First-principles data

iron(III) bromide [R3̄c, rhombohedral] | r²SCAN+U+rVV10 | cell volume per atom: 25.4 Å³/atom
Li₆Mn₂O₅ [Immm, orthorhombic] | r2SCAN | cell volume per atom: 9.5 Å³/atom
lithium tetraborate [C2, monoclinic] | r2SCAN | cell volume per atom: 7.2 Å³/atom; vs lab value: Li2B4O7 (I41cd): volume = 8.85 Å³/atom (diffraction)
Rb₂SnBr₅Cl [Cm, monoclinic] | vdW-DF3-opt2 | cell volume per atom: 32.2 Å³/atom
Cr3V2O8 [P1] | r2SCAN | cell volume per atom: 9.8 Å³/atom
HfCuSi₂ [P4/nmm, tetragonal] | r2SCAN | cell volume per atom: 15.1 Å³/atom
CsK [Fm3̄m, cubic] | PBE | cell volume per atom: 104.5 Å³/atom
Cs₂TlYI₆ [Fm3̄m, cubic] | HSEsol | cell volume per atom: 49.6 Å³/atom
Co₆NiRhH₂ [Fm3̄m, cubic] | r2SCAN | cell volume per atom: 9.3 Å³/atom
CoGeF6 [R-3] | r2SCAN | cell volume per atom: 11.8 Å³/atom
Cs3KO2 [R-3m] | HSE06 | cell volume per atom: 33.6 Å³/atom
Mn₂CrTcO₆ [P1, triclinic] | r²SCAN+U | cell volume per atom: 10.6 Å³/atom